{"formula": "FeCoB₂", "sg": "#38", "xc": "SevenNet-0 (machine-learned potential)", "lowest optical-branch frequency at the BZ center (negative for an imaginary mode) [cm-1]": 182.9}
{"formula": "In₂AlSb₃", "sg": "#119", "case": "(100) slab, 4.6 Å slab", "xc": "PBE", "ionisation energy [eV]": 4.86}
{"formula": "WMoS₃Se", "sg": "#156", "case": "neutral tungsten-on-molybdenum antisite (WMo), supercell of 24 atoms", "xc": "PBE0", "calculated widest band gap in the vicinity of the Fermi level [eV]": 2.192, "calculated HOMO-LUMO energy gap ΔE_HL [eV]": 2.192}
{"formula": "PdCoOSe", "sg": "#160", "xc": "MACE-MPA-0 (machine-learned potential)", "remark": "doubtful: it relaxed to a cell whose proportions differ from the given one's by over 8%", "B_0 [GPa]": 85}
{"formula": "BiPd", "sg": "#194", "case": "(10-10) slab, 7.4 Å slab", "xc": "PBEsol", "work function [eV]": 4.38}
{"formula": "MnP-type NiSi", "sg": "#62", "case": "(001) slab, 5.5 Å slab", "lab value": "NiSi (Pnma): work function = 4.84 eV (approximate value)", "xc": "PBEsol", "work function [eV]": 4.36}
{"formula": "LaSi2TaO8", "sg": "I-4m2", "case": "(100) surface, 3.4 Å film", "xc": "PW91", "EA [eV]": 4.90}
{"formula": "CdP₂SnS₆", "sg": "#148", "case": "freestanding sheet, 2-layer stack", "xc": "LDA", "remark": "doubtful: it includes the strain energy of another functional's geometry", "cleavage energy E_cl [J/m^2]": 0.25}
{"formula": "Ti₂NbVO₈", "sg": "#1", "xc": "PBE", "remark": "doubtful: it includes the strain energy of another functional's geometry", "mixing enthalpy with respect to Pc TiVO₄ and Pc TiNbO₄ [meV per atom]": -27.67}
{"formula": "In3NPAs", "sg": "P3m1", "case": "neutral N vacancy, 24-atom cell", "xc": "PBEsol", "density of states within about 0.4 eV of the Fermi energy [states/eV per atom]": 0.204}
{"formula": "eta-AuSn₄", "sg": "#68", "lab value": "AuSn4 (Aea2): volume = 24.84 Å³/atom (diffraction)", "xc": "PET-OMAD-S (machine-learned potential)", "V/N [Å^3/atom]": 24.8}
{"formula": "alpha-quartz SiO₂", "case": "(0001) slab, 9.1 Å slab", "lab value": "SiO2 (phase not stated): electron affinity = 0.9 eV", "xc": "PBE+D4", "EA [eV]": 4.45}
{"formula": "Bi₂Sb₂Se₃Te₂S", "sg": "#6", "xc": "PBE+D3(BJ)", "remark": "doubtful: the gap is so narrow that the bands may be inverted", "electron effective mass [m_e]": 0.16}
{"formula": "trigonal Te", "case": "(0001) slab, 4.0 Å slab", "xc": "LDA", "average nearest-neighbour interatomic distance [Å]": 2.593, "distance between the top and bottom atomic planes of the slab [Å]": 1.576, "minimum nearest-neighbour distance [Å]": 2.593}
{"formula": "HfN", "sg": "Immm", "xc": "PW91", "density of states within about 0.4 eV of the Fermi energy [states/eV per atom]": 0.297}
{"formula": "Cd₂SeTe", "sg": "#156", "case": "(11-20) slab, 9.1 Å slab", "xc": "PBE+D3(BJ)", "remark": "doubtful: it includes the strain energy of another functional's geometry", "surface energy γ [J/m^2]": 0.33}
{"formula": "MnB₂", "sg": "#191", "case": "neutral nitrogen interstitial (Nᵢ), supercell of 24 atoms", "xc": "PBEsol", "maximum atomic displacement in the host lattice [Å]": 0.254}
{"formula": "Na₅LiC₆", "sg": "#44", "xc": "r2SCAN", "calculated direct band gap [eV]": 3.789}
{"formula": "KAu₄Ge₂", "sg": "#140", "xc": "PET-OMAD-S (machine-learned potential)", "enthalpy of formation [eV per atom]": -0.11}
{"formula": "RuNiSi2", "sg": "Pmn21", "case": "(100) surface, 7.5 Å film", "xc": "PBEsol", "work function [eV]": 4.71}
{"formula": "orthorhombic PtSi", "case": "(010) slab, 7.3 Å slab", "lab value": "PtSi (Pnma): work function = 5.4 eV (approximate mid-value of reported values)", "xc": "PBE", "work function [eV]": 4.87}
{"formula": "WMoSe₂Te₂", "sg": "#187", "case": "neutral tellurium-on-tungsten antisite (TeW), 24-atom simulation cell, with respect to the elemental phases", "xc": "PBE", "remark": "doubtful: it includes the strain energy of another functional's geometry", "defect formation energy [eV]": 4.43}
{"formula": "Al₃InGa₄Sb₈", "sg": "#1", "xc": "r2SCAN", "hole effective mass (harmonic mean over directions) [m_e]": 0.134}
{"formula": "Sc₂Ti₂O₇", "sg": "#12", "case": "substitutional lead impurity at the scandium site (PbSc), 16.7% Pb substitution", "xc": "PBEsol", "unit cell dimension a [Å]": 6.411, "unit-cell parameter b [Å]": 8.941, "lattice constant c [Å]": 5.177, "average distance from the dopant site to its 6 nearest neighbors [Å]": 2.328, "relative change in volume per atom [%]": 2.447}